Simulation summary

AgCu<sub>2</sub>AsSe<sub>4</sub> [I-42m, no. 121] by PBEsol -> formation energy from the elements -0.09 eV/atom
cubic NaBH<sub>4</sub> [F-43m, no. 216] by r2SCAN -> V/N 9.1 Å³/atom
HfNbCu<sub>2</sub>Si<sub>4</sub> [P4mm, no. 99] by HSE06 -> V/N 14.5 Å³/atom
Hf4ZrS9Te [P3m1], +1.5% uniaxial strain along [11-20] by rVV10 (remark: without LO-TO splitting) -> highest optical phonon frequency at Γ 325 cm⁻¹
CaZrN2 [R-3m], -0.5% biaxial strain in the (0001) plane by HSEsol -> calculated band gap 1.31 eV
Cl<sub>3</sub>F [Cmc2<sub>1</sub>, no. 36], at 8 GPa by r2SCAN+D3(BJ) (remark: without LO-TO splitting) -> highest optical phonon frequency at Γ 489 cm⁻¹
ordered Mg<sub>0.5</sub>Zn<sub>0.5</sub>O [Cmmm, no. 65], -0.5% biaxial strain in the (001) plane by WC -> calculated minimum direct band gap 2.005 eV; vs lab value: Mg0.5Zn0.5O (alloy, P63mc): band gap = 4.5 eV (film)
Li<sub>4</sub>NCl [R-3m, no. 166], +0.5% biaxial strain in the (0001) plane by rev-vdW-DF2 -> m<sub>e</sub>* 0.39 m₀
TiTa<sub>3</sub>Si<sub>2</sub> [Fmm2, no. 42], +1.5% biaxial strain in the (001) plane by LDA -> electronic DOS in a window of about ±0.2 eV centered on the Fermi energy 0.639 states/eV per atom
MnP-type PtSi, +1% uniaxial strain along [001] by r2SCAN (remark: without LO-TO splitting) -> highest optical phonon frequency at Γ 408 cm⁻¹
NaICl<sub>6</sub> [R-3, no. 148] by vdW-DF-C09 (remark: doubtful) -> hole effective mass m<sub>h</sub>* harmonically averaged over directions 2.293 m₀
ordered PbSe<sub>0.2</sub>Te<sub>0.8</sub> [C2/m, no. 12] by PBEsol (remark: doubtful) -> m<sub>e</sub>* 0.12 m₀
YLi<sub>4</sub>Ag [F-43m, no. 216] by r2SCAN+D3(BJ) -> V/N 18.0 Å³/atom
ordered In<sub>0.75</sub>Ga<sub>0.25</sub>P<sub>0.5</sub>As<sub>0.5</sub> [Amm2, no. 38], +3.38% shear strain between [100] and [010] by TPSS (remark: doubtful: the gap is so narrow that the bands may be crossed or inverted) -> calculated minimum direct band gap 0.118 eV
Zn<sub>3</sub>HfTi<sub>2</sub>N<sub>6</sub> [C2/m, no. 12] by PET-OMat-S (machine-learned potential) -> formation energy from the elements -0.83 eV/atom
ordered LiTa<sub>0.5</sub>Nb<sub>0.5</sub>O<sub>3</sub> [P1, no. 1] by PBEsol -> transverse acoustic velocity v<sub>T</sub> in polycrystalline form 2.578 km/s, Debye temperature from elastic constants 371.8 K
ZrSn2S3Se3 [P3m1] by LDA -> calculated minimum direct band gap 1.046 eV
Zr<sub>3</sub>ScFe<sub>2</sub>Pd<sub>2</sub> [I4mm, no. 107] by vdW-DF-cx (remark: doubtful: it includes the strain energy of another functional's geometry) -> formation energy from the elements -0.47 eV/atom
Al<sub>2</sub>SiS [I-42d, no. 122], +2% uniaxial strain along [100] by PBE0 -> calculated minimum direct band gap 2.763 eV
K<sub>2</sub>BaTa<sub>2</sub>O<sub>7</sub> [I4/mmm, no. 139], at 16 GPa by TPSSh -> calculated minimum direct band gap 3.392 eV
ZrS [P4/nmm, no. 129] by PBEsol -> compression modulus 139 GPa
VPdS2 [P-6m2] by OFR2 -> V/N 15.6 Å³/atom
ordered Ga<sub>0.5</sub>Al<sub>0.5</sub>N [P-4m2, no. 115], +0.8% biaxial strain in the (001) plane by HSE06 -> calculated minimum direct band gap 4.069 eV, energy difference ΔE with respect to the unstrained lattice 1.217 meV atom⁻¹, average in-plane stress (tensile positive) 2.188 GPa
CaCoRuGe<sub>2</sub> [I-4m2, no. 119] by HSE06 -> elastic modulus C<sub>33</sub> 160.8 GPa, elastic modulus C<sub>44</sub> 54.45 GPa, Poisson's ratio (Voigt–Reuss–Hill average) 0.247, speed of sound (longitudinal, polycrystalline) 5.396 km/s, transverse acoustic velocity v<sub>T</sub> in polycrystalline form 3.128 km/s, Debye temperature from elastic constants 401.6 K